Crystal & Space group & Case & Theory & Remark & Result & experiment \\
\hline
Al₄Ga₄Mg₅ & P-1 & neutral missing Mg atom (4-fold site), pure-element reservoirs, 26-atom supercell & r²SCAN & - & formation energy 1.3 eV & - \\
V10Ge7 & P-31m & Sb substituting for Ge (12-fold site), 1 in 14 & HSE & - & density of states N(E) averaged over approximately EF ± 0.4 eV 0.513 states/eV per atom & - \\
Ni5Ge & Cmmm & (010) surface, 20.7 Å film & r²SCAN & - & density of states N(E) averaged over approximately EF ± 0.2 eV 0.896 states/eV per atom; spin polarization around the Fermi energy -55.31 %; largest atomic spin magnetic moment 0.425 μ_B & - \\
Zr2Cu3AgSi4 & C222 & - & r²SCAN & - & formation energy from the elements -0.4 eV atom⁻¹ & - \\
NiPd₂Co₅ & R3m & Co-site Al (site 2 of 5), dopant: Al, 20% & GGA-PBEsol & - & density of states N(E) averaged over approximately EF ± 0.4 eV 1.087 states/eV per atom; spin polarization around the Fermi energy -56.82 %; net μ_spin per cell 7.366 μ_B; largest atomic spin magnetic moment 1.809 μ_B & - \\
L21 Ni₂MgSb & - & Ni-site Ag, site fraction 1/16 & DFT-LDA & - & density of states N(E) averaged over approximately EF ± 0.4 eV 0.459 states/eV per atom & - \\
SnSSe & P3m1 & neutral Se-on-S antisite (site 3 of 4), 36-atom cell & SCAN0 & - & calculated maximum bandgap in the neighbourhood of the Fermi energy 2.089 eV; calculated gap between the highest occupied and lowest unoccupied levels 2.089 eV & SnSSe (alloy, P-3m1): band gap 1.59 eV (nanostructure, diffuse reflectance) \\
Cs₂GeBr₆ & Fm-3m & (110)-oriented surface, 11.3 Å thick film & HSE & - & average nearest-neighbour interatomic distance 2.770 Å; geometric slab thickness excluding atomic radii 11.18 Å; shortest interatomic distance 2.451 Å & - \\
Hf2Ir & I4/mmm & - & SG4 & - & formation energy from the elements -0.7 eV atom⁻¹ & - \\
CdBeSe₂ & Pna2₁ & - & HISS & - & calculated VBM–CBM gap 3.3 eV & - \\
Cd3Zn2S5 & Cm & In substituting for Cd (site 2 of 3), 1 in 9 & HSE & doubtful: it includes the strain energy of another functional's geometry & substitution energy 1.3 eV & - \\
Al₂Mo₅Ti & P-4m2 & neutral Al antisite on the Ti site, pure-element reservoirs, 32-atom supercell & PET-OMat-S (machine-learned potential) & - & formation energy 0.7 eV & - \\
AgAuCuGa2 & Fmm2 & - & r²SCAN & - & ρ_calc 10.63 g/cm3; average nearest-neighbour interatomic distance 2.570 Å; average distance from Ag to its 10 nearest neighbors 2.799 Å; average distance from Au to its 10 nearest neighbors 2.800 Å & - \\
In2Al3P3Sb2 & R3m & (11-20) surface, 4.2 Å film & DFT-LDA & - & E_vac − E_CBM 3.9 eV & - \\
SnPbSSe & Cm & Se-site P (next to 2 Pb and 3 Sn), site fraction 1/6 & HSE & - & calculated maximum bandgap in the neighbourhood of the Fermi energy 0.731 eV; calculated gap between the highest occupied and lowest unoccupied levels 0.000 eV & - \\
Ni2CuSb & Fm-3m & (110) surface, 4.2 Å film & r²SCAN & - & γ_surf 1.1 J m⁻² & - \\
Pt₆Ba₂SiAs & R-3m & - & GGA-PBEsol & - & elastic constant C33 172.2 GPa; elastic constant C44 24.40 GPa; Poisson's ratio (Hill) 0.376; longitudinal sound speed in the polycrystalline material 3.735 km/s; polycrystalline shear wave velocity 1.663 km/s; θD^el 203.0 K & - \\
Fe₂VTaP₂ & Pmn2₁ & - & MS1 & doubtful: it includes the strain energy of another functional's geometry & formation energy from the elements -0.7 eV atom⁻¹ & - \\
Cu2Sb-type AlMnGe & - & Mn-site Si, dopant: Si, 12.5% & HISS & - & density of states N(E) averaged over approximately EF ± 0.4 eV 0.212 states/eV per atom; spin polarization around the Fermi energy -18.60 %; net μ_spin per cell 18.06 μ_B; largest atomic spin magnetic moment 3.404 μ_B & - \\
Mo₃S₂Se₃Te & Cm & nanosheet, 1L & HISS & - & calculated VBM–CBM gap 2.0 eV & - \\
PtSnZrS₆ & Cm & nanosheet, 1L & HSE & - & calculated VBM–CBM gap 2.1 eV & - \\
Pb2SeTe & Pmmn & I substituting for Te, 1 in 8 & r²SCAN & - & unit-cell parameter a 4.423 Å; lattice parameter b 7.713 Å; lattice constant c 7.723 Å; average nearest-neighbor distance at the 6-coordinate dopant site 3.439 Å; relative variation of the volume per atom 1.040 % & - \\
SnSc₅Se₄ & I4/m & - & OFR2 & - & calculated VBM–CBM gap 0.0 eV & - \\
NbO₂I & Pnma & - & r2SCAN+D3(BJ) & - & mean atomic volume 19 Å3/atom & - \\